{"compound": "TlBiS2", "space_group": "R-3m", "system": "at 6 GPa", "measured": "TlBiS2 (R-3m): bulk modulus = 37.65 GPa (powder, equation of state under pressure)", "method": "GGA-PBEsol", "compression modulus [GPa]": 73}